{"formula": "Sc4CPb2", "sg": "I4/mmm", "xc": "DFT (PBEsol)", "modulus of rigidity (Hill average) [GPa]": 45.17, "VRH Young's modulus [GPa]": 114.1, "elastic modulus C11 [GPa]": 182.8, "elastic modulus C12 [GPa]": 33.68, "elastic modulus C13 [GPa]": 29.39, "elastic modulus C33 [GPa]": 171.4}
{"formula": "FeNbF6", "sg": "Fm-3m", "case": "at 1.5 GPa", "xc": "r2SCAN meta-GGA", "lattice parameter a [Å]": 7.954, "density ρ [g cm⁻³]": 3.467, "mean NN distance [Å]": 1.984, "shortest Fe–neighbor distance in the first coordination shell [Å]": 1.995, "largest Fe–ligand distance in the first coordination shell [Å]": 1.995, "(V − V0)/V0 [%]": -1.480}
{"formula": "CsNbI5Cl", "sg": "P1", "xc": "DFT (PBEsol)", "formation energy from the elements [eV/atom]": -1.0}
{"formula": "MnP-type MoAs", "sg": "Pnma", "xc": "MS1", "DOS within ~0.2 eV of EF [states/eV per atom]": 0.517}
{"formula": "Lu4AsTe3", "sg": "Cmmm", "case": "external pressure of 1.5 GPa", "xc": "r2SCAN meta-GGA", "remark": "doubtful", "largest Te–ligand distance in the first coordination shell [Å]": 3.185}
{"formula": "FrLiHgS2", "sg": "I-4m2", "xc": "r2SCAN0", "photon energy at which the absorption coefficient reaches 10 μm⁻¹ [eV]": 3.735, "optical reflectivity at a wavelength of 589 nm [%]": 14.74, "refractive index at a wavelength of 589 nm": 2.247, "extinction coefficient κ (λ = 589 nm)": 0.000, "refractive index at a wavelength of 193 nm": 2.390, "extinction coefficient κ (λ = 193 nm)": 0.599}
{"formula": "Pd2Si", "sg": "Fm-3m", "xc": "HSE06 hybrid DFT", "volume per atom [Å^3/atom]": 15, "measured": "Pd2Si (P-62m): volume = 13.94 Å³/atom (diffraction)"}
{"formula": "Co3Al4", "sg": "I4/mmm", "xc": "SOGGA", "formation energy from the elements [eV/atom]": -0.3}
{"formula": "V6Cr5Zn", "sg": "Immm", "xc": "DFT (PBEsol)", "bulk modulus B [GPa]": 223}
{"formula": "Ba3In2As2P2", "sg": "Cm", "case": "(001)-plane biaxial strain: +1.5%", "xc": "SOGGA", "remark": "doubtful: it relaxed to a cell whose proportions differ from the given one's by over 8%", "elastic strain energy [meV atom⁻¹]": 2.518, "half-trace of the in-plane stress tensor (compression negative) [GPa]": 1.019}
{"formula": "NaSbS2", "sg": "C2/m", "case": "(001)-plane biaxial strain: -1.5%", "xc": "DFT (PBEsol)", "remark": "doubtful: the gap is so narrow that the bands may be inverted", "directionally averaged hole effective mass (harmonic mean) [mₑ]": 0.060}
{"formula": "CsKCdPb", "sg": "Ama2", "xc": "B1WC", "calculated smallest direct gap [eV]": 1.125}
{"formula": "YCu2Sc2Te2O4", "sg": "I4/mmm", "case": "lattice fixed to that of YCu2Bi2Te2O4", "xc": "r2SCAN+D3(BJ)", "mean NN distance [Å]": 2.311, "average distance from the Sc site to its 4 nearest neighbors [Å]": 2.078}
{"formula": "Sc2LiAgSe4", "sg": "Ima2", "xc": "DFT (PBEsol)", "volume per atom [Å^3/atom]": 21}
{"formula": "MgRuGa", "sg": "Amm2", "xc": "HISS", "calculated bandgap energy [eV]": 0.0}
{"formula": "Pt2Ni3TiAl6", "sg": "Amm2", "xc": "r2SCAN meta-GGA", "volume per atom [Å^3/atom]": 13}